In3Al2Sb5 (space group I-4m2)
functional: DFT-HSE06
atomic volume: 32.7 Å3/atom

MgY2ScO (space group P4/mmm, No. 123)
functional: SevenNet-0 (machine-learned potential)
atomic volume: 21.0 Å3/atom

Ca4Cl3FAt4 (space group I-42m, No. 121)
functional: r2SCAN+D3(BJ)
atomic volume: 30.0 Å3/atom

ordered K0.5Na0.5AgC2N2 (space group P2/m, No. 10), external pressure of 2 GPa
functional: DFT (LDA)
atomic volume: 15.4 Å3/atom

Na2CaZnF6 (space group Fm-3m, No. 225)
functional: DFT-HSE06
atomic volume: 14.8 Å3/atom

MgHf3C (space group Pm-3m, No. 221)
functional: DFT (LDA)
atomic volume: 17.7 Å3/atom

ZrAgAl (space group P-6m2, No. 187), uniaxial [0001] strain of +0.75%
functional: LAK
atomic volume: 19.5 Å3/atom

AgCN (space group P6mm)
functional: sX-LDA
atomic volume: 18.0 Å3/atom

KNaCaSn (space group F-43m, No. 216)
functional: DFT-r2SCAN
atomic volume: 30.7 Å3/atom

LaPb3 (space group R-3m, No. 166)
functional: DFT-PBEsol
atomic volume: 29.1 Å3/atom
experiment: LaPb3 (Pm-3m): volume 29.52 Å³/atom (diffraction)

ordered MgSe0.5Te0.5 (space group P3m1, No. 156)
functional: WC
atomic volume: 30.2 Å3/atom

RbRhTe2 (space group R-3m, No. 166)
functional: PBEsol0
atomic volume: 28.2 Å3/atom